* rocksalt ZrN: OFR2 isotropic modulus of rigidity 158 GPa, tensile modulus (isotropic) 394 GPa, polycrystalline Poisson's ratio ν 0.243, C11 561 GPa, C12 102 GPa, C13 102 GPa; vs observed: shear modulus 157 GPa (cubic rocksalt), Young's modulus 510 GPa (fcc), Poisson's ratio 0.25, C11 471 GPa (rock salt), C12 88 GPa (295 K, neutron scattering)